At the DFT (PBEsol) level, barium aluminum tin oxide (BaAl₂SnO₆) (space group R32) (under 2.5 GPa) shows a change in volume of -1.533 %.

At the Tersoff (force field) level, silicon (space group Ia3̄) shows a volume of 18.3 Å³/atom. In experiments on it, the volume is 18.26 Å³/atom (diffraction).